Computed values

Q: What does r2SCANh give for β-LuBO$_3$?
A: The mean atomic volume is 11.2 A^3/atom.
Measurements on it find a volume of 11.31 Å³/atom (diffraction).

Task: estimate the r²SCAN result for Y$_4$Ga$_2$O [I4/mmm].
Answer: mean atomic volume 23.1 A^3/atom